* Hg<sub>3</sub>PbS<sub>4</sub> (space group P-43m): PET-OMAD-S (machine-learned potential) average volume per atom 27 Å3/atom
* YPd<sub>2</sub>Ge<sub>2</sub> (space group I4/mmm), under uniaxial strain of -0.5% in the [100] direction: PET-OMat-S (machine-learned potential) average volume per atom 19 Å3/atom
* LuLaN2 (space group R-3m): r2SCAN+rVV10 average volume per atom 16 Å3/atom
* Ta2NbRu (space group P4/mmm): DFT-LDA average volume per atom 16 Å3/atom
* ordered HgSe<sub>0.75</sub>Te<sub>0.25</sub> (space group R3m): PET-MAD-S 1.6 (machine-learned potential) average volume per atom 31 Å3/atom
* ordered Mg<sub>0.5</sub>Zn<sub>0.5</sub>S (space group P3m1): vdW-DF-cx average volume per atom 22 Å3/atom
* ordered Sr<sub>1.75</sub>Ca<sub>0.25</sub>P (space group R3m): r2SCAN+rVV10 average volume per atom 41 Å3/atom
* RbKAuAs (space group Amm2): DFT (PBEsol) average volume per atom 30 Å3/atom
* ZrPd2Au (space group I4/mmm): EAM (force field) average volume per atom 18 Å3/atom
* Zr<sub>2</sub>GaN (space group R-3m): DFT-LDA average volume per atom 15 Å3/atom
* HfZr<sub>2</sub>Ru<sub>3</sub> (space group P4/mmm), under uniaxial strain of -4.5% in the [001] direction: DFT (PBEsol) average volume per atom 16 Å3/atom
* BaCa3Al8 (space group P3m1): PET-OMat-S (machine-learned potential) average volume per atom 23 Å3/atom
* YGe<sub>3</sub> (space group Cmcm), under uniaxial strain of +2% in the [010] direction: r2SCAN meta-GGA average volume per atom 21 Å3/atom
* NbW<sub>5</sub>Mo<sub>2</sub> (space group I4/mmm): DFT-LDA average volume per atom 16 Å3/atom
* CuInSn (space group P4<sub>2</sub>/mmc): mBEEF average volume per atom 21 Å3/atom
* ScCoAgZn (space group Imm2): HSE06 hybrid DFT average volume per atom 16 Å3/atom
* Mg<sub>2</sub>La<sub>4</sub>TlGaN<sub>2</sub> (space group I4/mmm): HISS average volume per atom 23 Å3/atom
* chalcopyrite AgGaSe2 (space group I-42d): B3PW91 average volume per atom 25 Å3/atom [experimental value: volume 24.26 Å³/atom (diffraction)]
* WC-type ZrSe (space group P-6m2): PET-OMat-S (machine-learned potential) average volume per atom 20 Å3/atom
* ordered GaSb<sub>0.375</sub>As<sub>0.625</sub> (space group I-4m2): DFT (PBEsol) average volume per atom 25 Å3/atom
* La2PtSi3 (space group Imm2): DFT (PBEsol) average volume per atom 21 Å3/atom
* InGa5AlSb7 (space group R3m): PET-OMat-S (machine-learned potential) average volume per atom 31 Å3/atom
* chalcopyrite cadmium silicon diarsenide, -1% (100) biaxial strain: PET-MAD-S 1.6 (machine-learned potential) average volume per atom 24 Å3/atom
* Hf<sub>2</sub>S (dihafnium sulfide) (space group P6<sub>3</sub>/mmc): DFT-LDA average volume per atom 18 Å3/atom